Computed values

La2Ce3N6 (No. 12) was studied in DFT (r2SCAN), where its modulus of rigidity equals 42 GPa and its Young modulus equals 111 GPa.

Within DFT (r2SCAN), Ca2AsI (R-3m) is found to have a modulus of rigidity of 22 GPa and a Young modulus of 53 GPa.

Within r²SCAN+rVV10, Cs2ZnO2 (No. 72) is found to have a modulus of rigidity of 9 GPa and a Young modulus of 24 GPa.

Within r²SCAN+rVV10, Ba2Ge3Si (No. 44) is found to have a modulus of rigidity of 25 GPa and a Young modulus of 63 GPa.

rhombohedral antimony tritelluride was studied in r²SCAN+rVV10, where its modulus of rigidity equals 20 GPa and its Young modulus equals 50 GPa. Measurements on Sb2Te3 (R-3m) find a shear modulus of 18 GPa (polycrystal, 300 K, resonant ultrasound) and a Young's modulus of 45 GPa (polycrystal, 300 K, resonant ultrasound).

Within DFT (r2SCAN), Ti4Hg2AlN2 (R3m) is found to have a modulus of rigidity of 78 GPa and a Young modulus of 197 GPa.

Rh3Ir (No. 194) was studied in DFT (r2SCAN), where its modulus of rigidity equals 116 GPa and its Young modulus equals 309 GPa.

Li2TlCa4InO8 (No. 3) was studied in r²SCAN+rVV10, where its modulus of rigidity equals 69 GPa and its Young modulus equals 173 GPa.

Within DFT (r2SCAN), CoGaAl2O6 (No. 146) is found to have a modulus of rigidity of 144 GPa and a Young modulus of 363 GPa.

Ba3IrC (No. 47) was studied in DFT (r2SCAN), where its modulus of rigidity equals 12 GPa and its Young modulus equals 30 GPa.

Within DFT (r2SCAN), KSrZnSiC6 (No. 187) is found to have a modulus of rigidity of 59 GPa and a Young modulus of 144 GPa.

Ho3Pd2Ge3 (No. 63) was studied in DFT (r2SCAN), where its modulus of rigidity equals 58 GPa and its Young modulus equals 147 GPa.